Formula & Symmetry & Functional & r2SCAN high-frequency relative permittivity & experiment \\
\hline
GeO$_2$ & C2/m, monoclinic & DFT (r2SCAN) & 3.12 & GeO2 (P42/mnm): electronic permittivity = 4.4 (along c) \\
Y$_3$O$_3$TeCl & R3m, rhombohedral & DFT (r2SCAN) & 4.85 & - \\
AlGeSiTe & P-3m1, trigonal & DFT (r2SCAN) & 9.32 & - \\
SrCO$_3$ & P-62m, hexagonal & DFT (r2SCAN) & 2.85 & - \\
NaNbO$_3$ & I-42d, tetragonal & DFT (r2SCAN) & 4.27 & - \\
pyrochlore NaSbO$_3$ & - & DFT (r2SCAN) & 3.19 & - \\
KMgSb & P4/nmm, tetragonal & DFT (r2SCAN) & 6.54 & - \\
TeO$_3$ & P-1, triclinic & DFT (r2SCAN) & 3.84 & - \\
ZnAl2S4 & P21 & DFT (r2SCAN) & 3.97 & - \\
ilmenite-type TiSnO$_3$ & - & DFT (r2SCAN) & 5.23 & - \\
Ba$_2$AuBi & Fm-3m, cubic & DFT (r2SCAN) & 17.37 & - \\
Ba$_2$GaSbO$_6$ & Fm-3m, cubic & DFT (r2SCAN) & 4.55 & - \\
Li4As2O7 & P-1 & DFT (r2SCAN) & 2.62 & - \\
hexagonal Rb$_2$GeF$_6$ & P6$_3$mc, hexagonal & DFT (r2SCAN) & 2.02 & - \\
BaO & P4$_2$/mmc, tetragonal & DFT (r2SCAN) & 3.71 & BaO (Fm-3m): electronic permittivity = 3.9 (from n squared) \\
Mg$_3$MoN$_4$ & P1, triclinic & DFT (r2SCAN) & 7.76 & - \\
CaPbO$_3$ & R3c, rhombohedral & DFT (r2SCAN) & 5.42 & - \\
ZnBeAlSi$_2$BN$_6$ & P1, triclinic & DFT (r2SCAN) & 4.61 & - \\
ZnAl$_2$Se$_4$ & C2/m, monoclinic & DFT (r2SCAN) & 8.49 & - \\
CaZr(BO$_3$)$_2$ & R-3, rhombohedral & DFT (r2SCAN) & 3.29 & - \\
LiPaUO$_6$ & C2/c, monoclinic & DFT (r2SCAN) & 5.72 & - \\
NH4CdCl3-type SrHfSe$_3$ & - & DFT (r2SCAN) & 7.73 & - \\
Ag$_2$O & Fd-3m, cubic & DFT (r2SCAN) & 2.70 & - \\
Bi2O3 & Cmcm & DFT (r2SCAN) & 8.44 & - \\